Computed values

triclinic Bi2In5SbSnTe (P1) by MACE-MPA-0+D3(BJ) (machine-learned potential) -> V/N 36.3 A^3/atom
LiTiRhSn (F-43m) by PBEsol -> calculated E_gap 1.04 eV
delafossite AgInO2 (R-3m), -1% [11-20] uniaxial strain by PBEsol (remark: without LO-TO splitting) -> highest optical phonon frequency at Γ 602 cm-1 [expt.: unstrained AgInO2 (3-layer polytype, R-3m): highest zone-centre phonon 614 cm⁻¹ (powder, Raman)]
monoclinic AgBaBiTe3 (P21/m) by PET-MAD-S 1.6 (machine-learned potential) -> incompressibility 31 GPa
Mg5SSe4 (I4/mmm), -0.75% biaxial strain in the (001) plane by PBEsol -> static dielectric constant 17.0
SnCdS2 (C2) by PBEsol -> electron effective mass 0.29 mₑ
orthorhombic CGeSi5Sn (Pmm2) by PET-OMat-S (machine-learned potential) -> aggregate compressional wave velocity VP 6.289 km/s, transverse sound velocity vt of the polycrystalline aggregate 3.633 km/s, θD from elastic constants 446.9 K
ZnGa2PbN4 (Pmm2) by PET-OMat-S (machine-learned potential) -> incompressibility 132 GPa